Relaxed structures from a DFT study of Li on Ba's site in BaTiO3 (R3m)

They can include metastable forms and reference structures, such as a clean host or a free molecule. Learned potentials proposed many of the starting structures, and made any amorphous part.

A periodic cell (Ba11LiO36Ti12, charge -1), relaxed in r2SCAN with forces of up to 0.12 eV/Å left:
60
Lattice="-5.6797 6.5584 -4.6628 2.8399 8.198 4.6628 5.6797 6.5584 -4.6628" pbc="T T T"
Ba 0.005 9.841 -6.988
O -2.845 9.789 -6.879
O 2.852 9.788 -6.883
O -1.418 12.292 -6.865
O 1.426 12.292 -6.873
O 0.005 14.763 -6.872
O 1.461 17.248 -6.881
Ti 0.008 13.105 -5.973
Ba 0 6.554 -4.653
O -2.813 6.538 -4.563
O 2.819 6.535 -4.56
O -1.397 9.029 -4.551
O 1.398 9.029 -4.553
O 4.271 9.047 -4.565
O -4.265 9.052 -4.566
O 0.003 11.447 -4.563
Ba -2.845 11.465 -4.644
Ba 2.845 11.471 -4.646
O -1.444 13.959 -4.564
O 1.45 13.953 -4.567
O 4.237 13.954 -4.559
Ba 0.006 16.407 -4.648
O 1.394 18.847 -4.567
O 2.845 16.375 -4.547
Ti -0.001 9.83 -3.562
Ti 5.679 9.765 -3.585
Ti 2.833 14.748 -3.564
Ba 0 3.286 -2.325
Ba -2.851 8.202 -2.331
Ba 2.857 8.189 -2.345
Ba -0.002 13.118 -2.331
Ba 5.686 13.106 -2.325
O -1.396 5.76 -2.224
O 1.397 5.763 -2.223
O -0.001 8.182 -2.221
O -1.444 10.695 -2.227
O 1.445 10.673 -2.223
O 4.228 10.671 -2.218
O -2.835 13.146 -2.184
O 2.842 13.096 -2.23
O -1.44 15.563 -2.184
O 1.382 15.583 -2.229
O 4.301 15.579 -2.224
Ti -0.006 6.538 -1.231
Ti -2.843 11.512 -1.215
Ti 2.84 11.478 -1.222
Ti -0.036 16.374 -1.216
Ti 5.713 16.374 -1.225
Ba -0.005 9.845 0.015
O 0 4.891 0.104
O 1.442 7.395 0.109
O 2.838 9.821 0.113
O -1.386 12.286 0.096
O 1.393 12.317 0.103
O 4.293 12.316 0.106
Ti 2.843 8.188 1.069
Ti -0.054 13.146 1.069
Ti 5.733 13.144 1.072
O 1.443 9.005 2.48
Li 2.825 8.204 3.767

A periodic cell (Ba11LiO36Ti12, charge +1), relaxed in r2SCAN with forces of up to 0.23 eV/Å left:
60
Lattice="-5.6797 6.5584 -4.6628 2.8399 8.198 4.6628 5.6797 6.5584 -4.6628" pbc="T T T"
Ba -0.007 9.843 -6.946
O 2.838 9.796 -6.922
O 1.423 12.272 -6.891
O 0.015 14.743 -6.896
O 1.483 17.279 -6.777
O -1.437 12.271 -6.748
Ti -0.005 13.096 -5.979
O -2.819 6.553 -4.591
O 1.459 8.924 -4.575
O -4.209 9.05 -4.592
O -1.358 8.991 -4.567
O 4.294 9.036 -4.582
Ba -2.841 11.452 -4.597
Ba 2.84 11.476 -4.637
O 4.274 13.944 -4.598
O 1.484 13.962 -4.562
Ba -0.022 16.347 -4.632
O 2.932 6.5 -4.545
O 0.06 11.385 -4.542
O -1.408 13.958 -4.54
O 2.83 16.448 -4.534
Ti 5.641 9.749 -3.588
Ti 0.04 9.767 -3.594
Ti 2.766 14.804 -3.503
Ti 2.664 4.847 -3.28
Ba -0.053 3.235 -2.296
Ba -2.877 8.154 -2.311
Ba 2.871 8.161 -2.299
O -1.384 10.615 -2.262
Ba 0.032 13.096 -2.336
Ba 5.659 13.076 -2.333
O 1.426 15.549 -2.254
O 0.072 18.018 -2.327
O -1.398 5.744 -2.223
O 1.41 5.707 -2.229
O 0.026 8.14 -2.23
O 1.474 10.632 -2.219
O 4.248 10.635 -2.229
O -2.79 13.09 -2.193
O 2.858 13.071 -2.228
O -1.414 15.566 -2.175
O 4.312 15.576 -2.237
Ti -2.673 11.409 -1.293
Ti 5.705 16.406 -1.273
Ti -0.122 6.587 -1.161
Ti 2.852 11.438 -1.243
Ti -0.107 16.267 -1.103
Ba 0.037 9.803 0.018
O 6.827 13.645 -0.001
Ba 2.82 14.7 0.026
O 0.015 4.862 0.116
O 1.468 7.362 0.108
O 2.849 9.804 0.12
O -1.463 12.298 0.101
O 1.345 12.314 0.108
O 4.332 12.284 0.123
Ti 2.844 8.158 1.087
Ti -0.086 13.103 1.082
O 1.438 8.985 2.474
Li 2.705 8.031 3.845

A periodic cell (Ba11LiO36Ti12, charge +3), relaxed in r2SCAN with forces of up to 0.51 eV/Å left:
60
Lattice="-5.6797 6.5584 -4.6628 2.8399 8.198 4.6628 5.6797 6.5584 -4.6628" pbc="T T T"
Ba 0.007 9.827 -6.982
O 2.877 9.763 -6.923
O -1.43 12.283 -6.896
O 1.421 12.262 -6.934
O 0.011 14.738 -6.881
Ti 0.009 13.082 -6.013
O 2.352 19.709 -5.494
Ba -0.018 6.575 -4.666
Ba -2.836 11.45 -4.669
Ba 2.847 11.435 -4.694
Ba 0.011 16.376 -4.673
O -2.811 6.5 -4.605
O 2.837 6.544 -4.577
O -4.267 8.982 -4.618
O -1.396 9 -4.604
O 1.419 9.018 -4.59
O 4.337 8.952 -4.608
O 0.012 11.426 -4.602
O 1.477 13.926 -4.59
O 4.281 13.912 -4.605
O 2.87 16.355 -4.604
O 1.511 18.945 -4.636
O -1.471 13.93 -4.487
Ti 0.021 9.831 -3.617
Ti 5.677 9.78 -3.618
Ti 2.731 5.083 -3.459
Ti 2.774 14.661 -3.506
Ba -2.877 8.128 -2.377
Ba -0.008 3.323 -2.337
O 1.444 5.737 -2.282
O -1.376 5.759 -2.256
Ba 2.871 8.21 -2.344
O -1.423 10.704 -2.296
O 1.467 10.69 -2.257
O 4.242 10.676 -2.274
Ba -0.014 13.112 -2.332
O 2.853 13.122 -2.294
Ba 5.677 13.088 -2.327
O 1.4 15.544 -2.303
O 4.326 15.574 -2.263
O 0.025 17.953 -2.29
O 0.018 8.166 -2.231
O -4.163 10.73 -2.242
O -1.482 15.504 -2.19
Ti 2.845 11.484 -1.269
Ti -0.097 6.61 -1.184
Ti 5.703 16.347 -1.242
Ti -0.044 16.385 -1.242
Ti -2.74 11.196 -1.135
Ba 0.05 9.797 0.012
O 2.871 9.87 0.042
O 0.02 4.847 0.068
O -1.302 12.198 0.057
O 1.44 12.31 0.062
O 4.347 12.323 0.067
O 1.493 7.367 0.161
Ti 2.859 8.368 1.033
Ti -0.03 13.16 1.066
O 1.481 8.971 2.439
Li 2.744 8.768 4.1

A periodic cell (Ba11LiO36Ti12, charge +2, atomic moments summing to 0.9 μB), relaxed in r2SCAN with forces of up to 0.33 eV/Å left:
60
Lattice="-5.6797 6.5584 -4.6628 2.8399 8.198 4.6628 5.6797 6.5584 -4.6628" pbc="T T T"
O -2.788 9.804 -6.963
Ba 0.005 9.815 -6.934
O 2.835 9.816 -6.937
O 1.412 12.282 -6.894
O 0.007 14.726 -6.891
O -1.429 12.244 -6.843
O 1.476 17.277 -6.766
Ti 0.038 13.109 -5.971
O -2.829 6.547 -4.597
O 2.975 6.503 -4.566
O 1.46 8.929 -4.576
O -4.226 9.02 -4.591
O -1.369 8.987 -4.569
O 4.282 9.012 -4.584
Ba -2.85 11.449 -4.574
O 0.034 11.385 -4.567
Ba 2.829 11.47 -4.634
O -1.436 13.92 -4.56
O 1.475 13.948 -4.576
O 4.28 13.924 -4.601
Ba -0.031 16.328 -4.637
O 2.837 16.434 -4.526
Ti 5.624 9.749 -3.592
Ti 0.034 9.762 -3.611
Ti 2.742 14.792 -3.478
Ti 2.64 4.809 -3.218
Ba 5.673 13.065 -2.366
Ba -2.877 8.166 -2.313
Ba 2.856 8.179 -2.284
O -1.388 10.626 -2.265
Ba 0.024 13.089 -2.347
O 1.434 15.539 -2.269
O -1.405 5.742 -2.226
O 1.413 5.695 -2.231
O 0.024 8.136 -2.234
O 1.469 10.635 -2.228
O 4.243 10.628 -2.236
O 2.861 13.069 -2.23
O 4.332 15.549 -2.203
O -1.414 15.555 -2.18
O -2.828 13.107 -2.149
Ti -2.677 11.396 -1.282
Ti 2.838 11.424 -1.256
Ti 5.714 16.449 -1.296
Ti -0.147 6.594 -1.153
Ti -0.13 16.256 -1.072
Ba 0.03 9.792 0.018
Ba 2.809 14.708 0.023
O 0.011 4.838 0.114
O 1.463 7.361 0.107
O 2.851 9.804 0.113
O -1.472 12.3 0.109
O 1.35 12.316 0.1
O 4.41 12.306 0.1
O 6.904 13.838 0.124
Ti 2.831 8.151 1.083
Ti -0.08 13.092 1.072
Ba 2.782 11.429 2.357
O 1.442 9 2.476
Li 2.828 8.134 3.813

A periodic cell (Ba11LiO36Ti12, charge +2, atomic moments summing to 0.9 μB), relaxed in r2SCAN with forces of up to 0.37 eV/Å left:
60
Lattice="-5.6797 6.5584 -4.6628 2.8399 8.198 4.6628 5.6797 6.5584 -4.6628" pbc="T T T"
Ba 0.022 9.816 -6.97
O 2.87 9.762 -6.919
O -1.416 12.283 -6.902
O 1.426 12.264 -6.941
O 0.019 14.748 -6.872
Ti 0.013 13.082 -6.029
O 2.362 19.72 -5.453
Ba -0.02 6.571 -4.668
Ba 2.847 11.43 -4.689
Ba -2.841 11.458 -4.683
Ba 0.004 16.376 -4.678
O -2.811 6.5 -4.605
O 2.839 6.536 -4.578
O -4.261 8.989 -4.615
O -1.388 9.004 -4.59
O 1.417 9.009 -4.591
O 4.341 8.955 -4.606
O 0.018 11.424 -4.6
O 1.485 13.929 -4.59
O 4.275 13.917 -4.604
O 2.866 16.352 -4.609
O 1.533 18.946 -4.632
O -1.467 13.931 -4.478
Ti 0.021 9.825 -3.625
Ti 5.67 9.774 -3.624
Ti 2.715 5.085 -3.466
Ti 2.771 14.656 -3.494
Ba -2.871 8.127 -2.386
Ba 2.871 8.204 -2.353
Ba -0.014 3.33 -2.348
O 1.441 5.744 -2.277
O -1.417 10.706 -2.298
O 1.467 10.68 -2.253
O 4.244 10.671 -2.27
Ba 0.014 13.108 -2.333
O 2.854 13.119 -2.291
Ba 5.65 13.097 -2.342
O 1.402 15.548 -2.306
O 4.313 15.562 -2.266
O 0.026 17.95 -2.283
O -1.378 5.757 -2.248
O 0.023 8.165 -2.214
O -4.151 10.753 -2.242
O -1.485 15.503 -2.182
Ti 2.837 11.475 -1.269
Ti 5.698 16.358 -1.264
Ti -0.099 6.61 -1.176
Ti -0.059 16.387 -1.237
Ti -2.733 11.179 -1.141
Ba 0.044 9.807 0.025
O 2.867 9.859 0.041
O -1.328 12.216 0.032
O 0.018 4.849 0.071
O 1.434 12.309 0.059
O 4.359 12.311 0.066
O 1.489 7.36 0.177
Ti 2.854 8.351 1.031
Ti -0.02 13.158 1.053
O 1.478 8.969 2.441
Li 2.733 8.805 4.087

A periodic cell (Ba11LiO36Ti12, charge +2, atomic moments summing to 0.9 μB), relaxed in r2SCAN with forces of up to 0.26 eV/Å left:
60
Lattice="-5.6797 6.5584 -4.6628 2.8399 8.198 4.6628 5.6797 6.5584 -4.6628" pbc="T T T"
Ba -0.036 9.87 -6.977
O 2.897 9.724 -6.913
O -2.846 9.818 -6.892
O -1.439 12.299 -6.918
O 1.397 12.282 -6.919
O -0.007 14.746 -6.94
O 1.481 17.271 -6.9
Ti -0.029 13.104 -6.037
Ti 2.619 8.305 -5.7
Li -5.043 6.943 -4.652
Ba 2.817 11.496 -4.67
O -2.963 6.542 -4.597
Ba -0.06 6.552 -4.646
O 2.82 6.555 -4.624
O -1.445 9.043 -4.562
O 1.376 9.034 -4.607
O 4.263 8.964 -4.65
O -0.033 11.45 -4.576
O 1.453 13.982 -4.573
O 4.218 13.965 -4.577
O 2.832 16.422 -4.589
O 1.397 18.837 -4.613
Ti 5.635 9.752 -3.64
Ti -0.158 9.956 -3.475
Ti 2.822 14.653 -3.527
Ba 2.816 8.197 -2.369
Ba 0.006 3.342 -2.338
O -1.416 5.782 -2.255
Ba -2.879 8.194 -2.325
O -1.442 10.733 -2.274
O 1.416 10.692 -2.253
O 2.819 13.133 -2.273
Ba 5.628 13.062 -2.339
Ba -0.001 13.153 -2.319
O 4.364 15.566 -2.253
O 1.381 5.796 -2.245
O -0.021 8.202 -2.232
O 4.18 10.665 -2.243
O 1.386 15.614 -2.238
Ti -0.052 6.577 -1.269
Ti 2.8 11.47 -1.244
Ti 0.029 16.454 -1.226
Ti -2.921 11.369 -1.011
Ba 2.762 4.927 -0.005
O 4.252 7.391 0.016
Ba -0.038 9.849 0.02
Ba 5.674 9.853 -0.015
O 1.353 2.407 0.05
O -0.029 4.859 0.08
O 2.782 9.867 0.107
O -1.429 12.281 0.075
O 1.364 12.348 0.057
O 4.288 12.338 0.075
O 1.441 7.467 0.185
Ti 2.947 8.229 0.939
Ti -0.088 13.139 1.039
Ti 5.704 13.188 1.036
O 4.265 9.07 2.351
O 2.838 6.671 2.466
O 2.377 7.907 2.956

A periodic cell (Ba11LiO36Ti12, charge +1), relaxed in r2SCAN with forces of up to 0.22 eV/Å left:
60
Lattice="-5.6797 6.5584 -4.6628 2.8399 8.198 4.6628 5.6797 6.5584 -4.6628" pbc="T T T"
Ba 0.005 9.84 -6.986
O 2.883 9.782 -6.886
O -1.412 12.295 -6.885
O 1.431 12.275 -6.921
O 0.017 14.755 -6.867
Ti 0.015 13.08 -6.015
Ba -0.014 6.572 -4.655
Ba 2.856 11.443 -4.68
Ba -2.834 11.454 -4.688
Ba 0.009 16.39 -4.67
O 1.561 18.936 -4.657
O -2.806 6.508 -4.614
O 2.847 6.538 -4.581
O -4.25 9.003 -4.61
O -1.386 9.011 -4.577
O 1.419 9.02 -4.58
O 4.332 8.971 -4.591
O 0.022 11.438 -4.595
O 1.479 13.935 -4.577
O 4.279 13.923 -4.593
O 2.852 16.358 -4.594
O -1.466 13.938 -4.472
Ti 0.022 9.836 -3.614
Ti 5.689 9.765 -3.608
Ti 2.738 5.061 -3.498
Ti 2.784 14.679 -3.504
Ba -2.859 8.125 -2.372
Ba 2.875 8.199 -2.357
Ba -0.003 3.33 -2.333
O 1.463 5.742 -2.285
O -4.17 10.685 -2.251
O -1.431 10.737 -2.297
O 1.461 10.692 -2.253
O 4.236 10.679 -2.258
Ba -0.01 13.11 -2.319
O 2.84 13.127 -2.28
Ba 5.654 13.089 -2.314
O 1.394 15.549 -2.287
O 4.309 15.583 -2.262
O 0.029 17.951 -2.285
O -1.351 5.763 -2.232
O 0.034 8.176 -2.211
O -1.497 15.507 -2.18
Ti 2.831 11.492 -1.256
Ti 5.71 16.37 -1.259
Ti -0.083 6.599 -1.177
Ti -0.06 16.366 -1.228
Ti -2.774 11.238 -1.131
Ba 0.03 9.812 0.01
O 2.866 9.856 0.035
O 0.03 4.858 0.074
O -1.28 12.158 0.103
O 1.457 12.312 0.072
O 4.339 12.316 0.082
O 1.495 7.354 0.182
Ti 2.849 8.352 1.028
Ti -0.051 13.111 1.035
O 1.467 9.016 2.416
O 2.306 6.587 3.62
Li 2.699 8.599 4.006

A periodic cell (Ba11LiO36Ti12, charge -1), relaxed in r2SCAN with forces of up to 0.17 eV/Å left:
60
Lattice="-5.6797 6.5584 -4.6628 2.8399 8.198 4.6628 5.6797 6.5584 -4.6628" pbc="T T T"
Ba -0.007 9.838 -6.986
O 1.533 12.235 -6.966
O -1.308 12.299 -7.002
O 0.061 14.682 -7.018
O -2.763 9.773 -6.943
O 2.911 9.767 -6.928
Ti -2.965 8.194 -5.823
Ti 2.8 8.229 -5.826
Ti -0.054 13.111 -5.841
O -4.155 8.996 -4.66
Ba -2.831 11.46 -4.653
O -1.305 13.871 -4.689
O 1.495 18.776 -4.657
O -2.74 6.512 -4.627
Ba 0.016 6.548 -4.641
O 2.997 6.507 -4.588
O 4.373 8.926 -4.598
O -1.321 8.994 -4.604
O 1.529 8.958 -4.64
O 0.073 11.432 -4.648
Ba 2.855 11.456 -4.638
O 1.509 13.914 -4.629
O 2.921 16.324 -4.597
Ba 0.005 16.385 -4.648
Li 4.97 6.967 -4.054
Ti -2.968 4.992 -3.544
Ti 2.811 4.956 -3.507
Ti -0.074 9.841 -3.491
Ti 5.632 9.807 -3.487
Ti 2.777 14.786 -3.503
Ba 0.001 3.257 -2.303
O -1.322 5.726 -2.278
O 1.528 5.694 -2.325
Ba -2.854 8.185 -2.32
O 0.07 8.156 -2.286
Ba 2.812 8.201 -2.256
O -4.161 10.633 -2.277
O -1.315 10.611 -2.336
O 1.512 10.644 -2.278
O 4.362 10.586 -2.331
O -2.776 13.049 -2.32
O 2.914 13.049 -2.284
Ba -0.016 13.118 -2.311
Ba 5.694 13.101 -2.29
O 1.517 15.508 -2.326
O 4.356 15.541 -2.257
O -1.328 15.559 -2.319
Ti -0.069 6.554 -1.156
Ti 2.776 11.505 -1.155
Ti -2.904 11.579 -1.15
O 0.067 4.859 0.033
O -1.319 7.319 0.017
Ba 0.001 9.825 0.017
O -1.33 12.244 0.041
O 1.511 12.247 0.006
O 1.514 7.358 0.071
O 2.91 9.786 0.054
O 4.356 12.293 0.052
Ti 2.767 8.231 1.238
O 1.492 8.974 2.326

A periodic cell (Ba11LiO36Ti12, charge -1), relaxed in r2SCAN with forces of up to 0.12 eV/Å left:
60
Lattice="-5.6797 6.5584 -4.6628 2.8399 8.198 4.6628 5.6797 6.5584 -4.6628" pbc="T T T"
Ba -0.029 9.848 -6.95
O 2.808 9.802 -6.86
O -0.036 14.781 -6.857
O 1.43 17.259 -6.856
O -2.881 9.79 -6.848
O -1.46 12.301 -6.848
O 1.373 12.306 -6.843
Ti -0.037 13.081 -5.924
Ba -0.026 6.55 -4.605
Ba 2.806 11.468 -4.615
O -2.909 6.544 -4.539
O 2.779 6.545 -4.532
O -1.442 9.023 -4.523
O 1.35 9.043 -4.524
O 4.228 9.054 -4.534
O -0.043 11.475 -4.549
O 1.42 13.966 -4.532
O 4.208 13.967 -4.531
O 2.813 16.391 -4.521
Ti 5.64 9.722 -3.536
Ti -0.03 9.803 -3.507
Ti 2.817 14.757 -3.536
Ba -0.029 3.277 -2.279
Ba -2.891 8.189 -2.288
Ba 2.812 8.182 -2.297
Ba -0.016 13.105 -2.311
Ba 5.663 13.11 -2.276
O -1.438 5.774 -2.203
O 1.355 5.769 -2.191
O -0.039 8.215 -2.205
O -1.485 10.701 -2.197
O 1.413 10.684 -2.195
O 4.194 10.68 -2.193
O 2.812 13.107 -2.201
O -1.467 15.56 -2.152
O 1.353 15.586 -2.193
O 4.261 15.589 -2.196
O -2.854 13.159 -2.145
Ti -0.04 6.5 -1.177
Ti -2.876 11.508 -1.182
Ti 2.83 11.489 -1.19
Ti -0.049 16.387 -1.19
Ti 5.701 16.372 -1.206
Li -2.509 14.565 -0.741
Ba 2.802 4.908 0.049
Ba -0.031 9.844 0.042
Ba 5.651 9.844 0.047
O 1.365 2.498 0.13
O -0.042 4.929 0.11
O 1.416 7.401 0.147
O 4.199 7.407 0.129
O 2.806 9.83 0.142
O -1.446 12.321 0.126
O 1.342 12.333 0.135
O 4.248 12.313 0.136
O 7.034 12.302 0.129
Ti 2.817 8.198 1.121
Ti -0.087 13.146 1.101
Ti 5.711 13.165 1.098
O 1.389 9.023 2.48

A periodic cell (Ba11LiO36Ti12, charge +1), relaxed in r2SCAN with forces of up to 0.26 eV/Å left:
60
Lattice="-5.6797 6.5584 -4.6628 2.8399 8.198 4.6628 5.6797 6.5584 -4.6628" pbc="T T T"
Ba 0.005 9.834 -6.988
O 2.883 9.784 -6.888
O -1.407 12.291 -6.888
O 1.432 12.27 -6.924
O 0.018 14.751 -6.862
Ti 0.018 13.08 -6.014
Ba 2.859 11.438 -4.686
Ba -2.829 11.457 -4.683
Ba 0.004 16.394 -4.668
O 1.549 18.925 -4.656
O -2.803 6.505 -4.618
O 2.846 6.533 -4.585
Ba -0.017 6.569 -4.65
O -4.245 8.995 -4.612
O -1.38 9.012 -4.576
O 1.419 9.02 -4.581
O 4.344 8.952 -4.593
O 0.027 11.436 -4.599
O 1.482 13.932 -4.575
O 4.282 13.92 -4.597
O 2.854 16.357 -4.599
O -1.467 13.938 -4.47
Ti 0.021 9.841 -3.612
Ti 5.686 9.77 -3.605
Ti 2.736 5.062 -3.498
Ti 2.781 14.685 -3.5
Ba -2.863 8.124 -2.374
Ba 2.873 8.195 -2.36
Ba -0.003 3.327 -2.34
O 1.465 5.737 -2.282
O -4.171 10.685 -2.256
O -1.431 10.74 -2.294
O 1.465 10.694 -2.256
O 4.242 10.674 -2.267
Ba -0.018 13.108 -2.322
O 2.842 13.123 -2.283
Ba 5.655 13.09 -2.316
O 1.399 15.544 -2.293
O 4.309 15.582 -2.261
O 0.033 17.95 -2.281
O -1.349 5.763 -2.231
O 0.033 8.177 -2.21
O -1.492 15.509 -2.184
Ti 2.833 11.494 -1.252
Ti 5.705 16.377 -1.26
Ti -0.082 6.605 -1.177
Ti -0.071 16.37 -1.227
Ti -2.776 11.241 -1.131
Ba 0.033 9.811 0.01
O 2.866 9.852 0.03
O 0.031 4.85 0.075
O -1.28 12.159 0.102
O 1.457 12.309 0.063
O 4.338 12.315 0.077
O 1.493 7.351 0.182
Ti 2.846 8.354 1.031
Ti -0.052 13.117 1.036
O 1.462 9.015 2.413
O 2.301 6.588 3.635
Li 2.683 8.669 4.046

A periodic cell (Ba11LiO36Ti12, charge +1), relaxed in r2SCAN with forces of up to 0.25 eV/Å left:
60
Lattice="-5.6797 6.5584 -4.6628 2.8399 8.198 4.6628 5.6797 6.5584 -4.6628" pbc="T T T"
Ba -0.047 9.848 -7.002
O 0.012 14.759 -6.951
O -1.394 12.29 -6.92
O 1.45 12.279 -6.916
O 1.48 17.258 -6.907
Ti 0.015 13.107 -6.066
Ti 2.665 8.371 -5.792
Ba -0.017 6.558 -4.662
O 2.972 6.631 -4.663
Ba 0.02 16.385 -4.68
O -2.85 6.584 -4.61
O -1.411 9.041 -4.575
O 1.403 9.029 -4.6
O 4.224 9.201 -4.575
O 0.011 11.441 -4.583
Ba 2.839 11.542 -4.646
O -1.384 13.944 -4.65
O 1.465 13.985 -4.589
O 4.243 13.98 -4.587
O 2.852 16.41 -4.576
O 1.412 18.864 -4.617
Ti 5.664 9.79 -3.625
Ti 2.845 14.773 -3.61
Ti -0.112 9.902 -3.526
Ba 0.03 13.093 -2.357
Ba -0.007 3.301 -2.314
O 2.817 3.303 -2.321
O -1.369 5.784 -2.256
O 1.451 5.808 -2.311
Ba -2.864 8.207 -2.341
Ba 2.852 8.217 -2.347
O -1.408 10.668 -2.268
Ba 5.641 13.081 -2.337
O 4.324 15.629 -2.251
O 0.018 8.191 -2.244
O 1.465 10.68 -2.232
O 4.239 10.679 -2.202
O -2.805 13.138 -2.248
O 2.839 13.116 -2.244
O 1.316 15.615 -2.237
Ti -0.006 6.563 -1.262
Ti -2.898 11.533 -1.211
Ti 2.847 11.496 -1.241
Ti -0.092 16.27 -1.157
O 6.852 15.085 -1.045
Li -2.629 14.42 -0.66
O 1.409 2.519 0.034
Ba 2.823 4.907 -0.007
Ba -0.009 9.843 -0.029
O 0.037 4.94 0.063
O 1.382 12.349 0.072
O -1.402 12.355 0.059
O 4.294 12.351 0.092
O 1.463 7.441 0.171
O 2.818 9.81 0.197
Ti 2.996 8.107 1.009
Ti -0.058 13.117 1.058
Ti 5.7 12.969 1.184
O 0.053 11.438 2.353
O 4.139 8.982 2.496

A periodic cell (Ba11LiO36Ti12, charge +3), relaxed in r2SCAN with forces of up to 0.24 eV/Å left:
60
Lattice="-5.6797 6.5584 -4.6628 2.8399 8.198 4.6628 5.6797 6.5584 -4.6628" pbc="T T T"
Ba -0.054 9.876 -6.968
O 2.847 9.806 -6.877
O 1.415 12.266 -6.937
O -0.004 14.762 -6.753
O 1.411 17.267 -6.816
O -1.461 12.293 -6.747
Ti -0.059 13.138 -5.939
O -2.818 6.508 -4.604
O 1.505 8.928 -4.577
O -4.262 9 -4.586
O -1.407 8.988 -4.569
O 0.045 11.358 -4.554
Ba -2.849 11.463 -4.606
Ba 2.81 11.484 -4.622
O 1.445 13.91 -4.56
O 4.214 13.956 -4.606
O 2.755 16.436 -4.571
O 2.943 6.652 -4.532
O -1.459 13.922 -4.503
Ti 0.027 9.777 -3.604
Ti 2.767 14.764 -3.604
Ti -3.01 4.977 -3.516
Ti 2.662 4.881 -3.286
Ti 5.72 10 -3.262
Ba -0.056 3.261 -2.314
Ba -2.889 8.154 -2.325
O -1.415 10.618 -2.268
O 4.239 10.559 -2.326
Ba -0.017 13.087 -2.337
Ba 5.625 13.13 -2.309
O 1.379 15.55 -2.255
O 4.212 15.578 -2.303
O 0.06 18.042 -2.342
O -1.422 5.741 -2.238
O 1.38 5.719 -2.224
O -0.002 8.128 -2.231
Ba 2.834 8.171 -2.241
O 1.448 10.628 -2.234
O -2.846 13.056 -2.16
O 2.836 13.064 -2.239
O -1.423 15.568 -2.171
Ti 5.534 16.352 -1.373
Ti -2.644 11.439 -1.261
Ti -0.116 6.578 -1.189
Ti 2.696 11.526 -1.158
Ti -0.011 16.219 -1.203
O -0.003 2.008 0.022
Ba 0.019 9.802 -0.003
O 1.415 12.263 0.044
O 6.786 13.754 0.003
Ba 2.809 14.699 0.039
O -0.042 4.837 0.132
O 1.431 7.358 0.122
O 2.83 9.783 0.124
Ba 5.594 9.796 0.085
O -1.446 12.243 0.1
O 4.356 12.317 0.093
Ti 2.805 8.168 1.118
O 1.365 9.011 2.484
Li 2.679 8.267 3.954

A periodic cell (Ba11LiO36Ti12, charge +3), relaxed in r2SCAN with forces of up to 0.26 eV/Å left:
60
Lattice="-5.6797 6.5584 -4.6628 2.8399 8.198 4.6628 5.6797 6.5584 -4.6628" pbc="T T T"
Ba -0.033 9.843 -6.977
O 1.409 12.261 -6.939
O 0.015 14.748 -6.889
O 1.474 17.359 -6.863
O -1.439 12.282 -6.772
Ti 0.019 13.072 -6.013
Ba 2.835 11.456 -4.664
O -2.827 6.534 -4.641
O 2.818 6.568 -4.597
O 1.467 8.943 -4.645
O -4.204 9 -4.615
O -1.359 8.969 -4.607
O 4.316 8.991 -4.627
Ba -2.83 11.435 -4.641
O 0.048 11.37 -4.573
O 1.463 13.916 -4.581
Ba -0.028 16.33 -4.637
O 2.817 16.376 -4.578
O -1.512 13.93 -4.435
Ti 0.029 9.773 -3.634
Ti 5.597 9.767 -3.595
Ti -2.709 4.967 -3.463
Ti 2.709 14.696 -3.448
Ti 2.66 4.851 -3.31
O 0.069 18.021 -2.357
Ba -0.018 3.269 -2.293
O -1.452 5.703 -2.324
Ba -2.872 8.088 -2.335
Ba 2.874 8.148 -2.343
O -1.39 10.578 -2.319
O 4.251 10.63 -2.275
Ba 0.001 13.071 -2.333
O 2.866 13.086 -2.283
Ba 5.632 13.086 -2.32
O 1.44 15.506 -2.313
O 4.315 15.583 -2.303
O 1.405 5.692 -2.243
O 0.044 8.114 -2.243
O 1.486 10.645 -2.248
O -1.458 15.569 -2.23
Ti 2.842 11.457 -1.272
Ti 5.657 16.407 -1.312
Ti -2.716 11.102 -1.229
Ti -0.005 6.654 -1.075
Ti -0.143 16.266 -1.08
O -2.411 12.996 -0.958
O -1.387 7.333 0.011
Ba 0.043 9.8 -0.009
O -1.502 12.276 -0.003
O 6.755 13.764 -0.022
Ba 2.852 14.721 0.013
O 0.008 4.834 0.078
O 1.432 7.344 0.129
O 2.839 9.844 0.05
O 1.377 12.306 0.056
O 4.335 12.275 0.08
Ti 2.846 8.365 1.062
O -0.02 11.44 2.298
O 1.46 8.943 2.444
Li 2.603 8.366 4.142
